First-principles data

- Cd₂SSe [P6₃mc, No. 186]: PBE (remark: doubtful) unit-cell parameter c 14.01 Å
- B₂CaO₆Pt [R-3, No. 148], +1.5% biaxial strain in the (10-10) plane: PBE unit-cell parameter c 16.46 Å, density 5.239 g/cc, average nearest-neighbour interatomic distance 1.554 Å, minimum first-shell coordination distance d_min of Ca 2.398 Å, distance from Ca to its farthest first-shell neighbor 2.419 Å, out-of-plane strain normal to (10-10) -1.131 %
- Al₂InN₄Sc [P3m1, No. 156], -1% biaxial strain in the (10-10) plane: PBE unit-cell parameter c 10.65 Å, density 4.380 g/cc, average nearest-neighbour interatomic distance 1.964 Å, minimum first-shell coordination distance d_min of Sc 2.044 Å, distance from Sc to its farthest first-shell neighbor 2.133 Å, out-of-plane strain normal to (10-10) 0.826 %
- Cd₅SeTe₄ [I-4, No. 82], +3% uniaxial strain along [110]: PBEsol unit-cell parameter c 6.281 Å, density 5.824 g/cc, average nearest-neighbour interatomic distance 2.726 Å, minimum first-shell coordination distance d_min of Te 2.797 Å, distance from Te to its farthest first-shell neighbor 2.816 Å, mean ε_trans -1.108 %
- Bi₂GaTl [P4/mmm, No. 123], +0.8% uniaxial strain along [100]: PBEsol unit-cell parameter c 4.999 Å, density 10.36 g/cc, average nearest-neighbour interatomic distance 3.332 Å, minimum first-shell coordination distance d_min of Bi 3.332 Å, distance from Bi to its farthest first-shell neighbor 3.449 Å, mean ε_trans -0.468 %
- NaAsF6 [R-3]: PBE unit-cell parameter c 14.32 Å, density 2.899 g/cc, average nearest-neighbour interatomic distance 1.845 Å; vs measured: a = 5.336, c = 13.979 Å (powder XRD)
- Ta3V7Ge6 [P-62m], +4.5% biaxial strain in the (10-10) plane: PBEsol unit-cell parameter c 5.149 Å, density 9.072 g/cc, average nearest-neighbour interatomic distance 2.532 Å, minimum first-shell coordination distance d_min of Ta 2.556 Å, distance from Ta to its farthest first-shell neighbor 3.383 Å, out-of-plane strain normal to (10-10) -2.712 %
- AlGa₂InSb₄ [Pm, No. 6], +0.8% biaxial strain in the (001) plane: PBE (remark: doubtful: the k-mesh, or the interpolation on it, may be too coarse) unit-cell parameter c 8.915 Å, density 4.991 g/cc, average nearest-neighbour interatomic distance 2.721 Å, minimum first-shell coordination distance d_min of In 2.843 Å, distance from In to its farthest first-shell neighbor 2.860 Å, out-of-plane strain normal to (001) -0.578 %
- WMoSe2Te2 [P-6m2], -1% uniaxial strain along [11-20]: rev-vdW-DF2 unit-cell parameter c 13.64 Å, density 8.434 g/cc, average nearest-neighbour interatomic distance 2.635 Å, minimum first-shell coordination distance d_min of Te 2.707 Å, distance from Te to its farthest first-shell neighbor 2.713 Å, mean ε_trans 0.192 %
- CdO₂Zn [P-4m2, No. 115], -1% biaxial strain in the (100) plane: PBE unit-cell parameter c 4.918 Å, density 6.038 g/cc, average nearest-neighbour interatomic distance 2.062 Å, minimum first-shell coordination distance d_min of Cd 2.213 Å, distance from Cd to its farthest first-shell neighbor 2.215 Å, out-of-plane strain normal to (100) 1.071 %
- CaO₇Sr₂Ti₂ [I4mm, No. 107], +1.5% biaxial strain in the (100) plane: PBE unit-cell parameter c 20.46 Å, density 4.440 g/cc, average nearest-neighbour interatomic distance 2.112 Å, minimum first-shell coordination distance d_min of Ca 2.429 Å, distance from Ca to its farthest first-shell neighbor 2.790 Å, out-of-plane strain normal to (100) -0.860 %
- CrMoN₄W₂ [P3m1, No. 156], +2% biaxial strain in the (10-10) plane: PBE (remark: doubtful) unit-cell parameter c 11.40 Å, density 11.80 g/cc, average nearest-neighbour interatomic distance 2.134 Å, minimum first-shell coordination distance d_min of Cr 2.054 Å, distance from Cr to its farthest first-shell neighbor 2.201 Å, out-of-plane strain normal to (10-10) -1.141 %